Computed values

| Compound | Space group | Theory | Formation energy from the elements [eV per atom] | experiment |
|---|---|---|---|---|
| spinel FeCr2S4 | Fd-3m | r2SCAN | -1.0 | formation enthalpy = -488.4 kJ/mol (powder, 298.15 K, solid-state galvanic cell EMF) |